DFT results

Compound  Symmetry  Case  observed  Method  Remark  Cell volume per atom [Å³ per atom]
HfFeAs  P-62m  -  -  PBEsol  not the ground state  14.6
Fe4As3PSe4  P-1, triclinic  P-1 order with 40% unlike pairs  -  PBEsol  -  15.0
Ru2CoNi2Al3  R3m, rhombohedral  +3% uniaxial strain along [1-100]  -  PBEsol  -  12.3
Sn2GeCdSe4  Pm  -  -  rVV10  -  27.1
Ir2InB  Cmcm  +0.5% uniaxial strain along [010]  -  r²SCAN  -  13.9
V6Cr2Mo3In  Immm, orthorhombic  at 6 GPa  -  CHGNet 0.3.0 (machine-learned potential)  -  13.8
dizinc titanate (Zn2TiO4)  I4/mmm, tetragonal  -  Zn2TiO4 (P4322): volume 10.81 Å³/atom (diffraction)  MACE-MPA-0 (machine-learned potential)  -  11.4
NaLaZr2O6  R3, rhombohedral  -  -  MACE-MPA-0 (machine-learned potential)  -  14.0